DFT results

Formula; Space group; Theory; Remark; Volume [Å³ per atom]; experimental value
BaSrPo2; P4/mmm; PBEsol+D3; -; 40.5; -
Au2SnSb2; R-3m; r2SCAN; -; 24.1; -
Sr4CuNi3Ge2Si2; Fmm2; optPBE-vdW; doubtful: it relaxed to a cell whose proportions differ from the given one's by over 8%; 23.6; -
LaPSe; Pnma; PET-OMAD-S+D3(BJ) (machine-learned potential); -; 23.3; -
Mg2TeS; Cm; HSE06; -; 27.6; -
calcium ruthenium trioxide (CaRuO3); R-3c; PBEsol; -; 11.1; CaRuO3 (Pnma): volume = 11.29 Å³/atom (diffraction)
FeCu2Al4; I4/mmm; PBEsol; -; 13.7; -
Ga2Al3PSb3As; C2; MACE-MPA-0 (machine-learned potential); -; 26.4; -
Co2TlSe2; I4/mmm; PBEsol; -; 18.8; volume = 19.73 Å³/atom (diffraction)
Ca2CdAs2; Cmc21; r2SCAN; -; 25.5; volume = 25.44 Å³/atom (296 K, diffraction)
NaLuSe2; R-3m; r2SCAN; -; 24.5; -
HfNiPdSn; F-43m; HSE06; -; 16.5; -
MgCd3SSe3; Cm; PET-MAD-S 1.6 (machine-learned potential); -; 27.2; -
Mg5Zn; P4/mmm; PET-OMat-S (machine-learned potential); -; 21.4; -
LaCmCl6; P-6; r2SCAN; -; 25.9; -
Ba2LiAg3InGe3; P-4m2; r2SCAN; -; 23.8; -
SnPt2S2Se4; C2/m; HSE06+D3; -; 22.2; -
BaPb3S4; P4/mmm; HSE06; -; 28.2; -
InGaAlAsSb2; P1; PET-OMAD-S (machine-learned potential); -; 28.5; -
Sc6GeTe3S2; C2; PBEsol; -; 21.2; -
LaYCd6; P4/mmm; vdW-DF2; -; 26.5; -
Ta2Au; P-1; PBEsol; doubtful: it relaxed to a cell whose proportions differ from the given one's by over 8%; 17.4; -
Al2Si2S5O; Cm; PBEsol; -; 17.4; -
BaAgI3; C2/m; r2SCAN; -; 41.7; -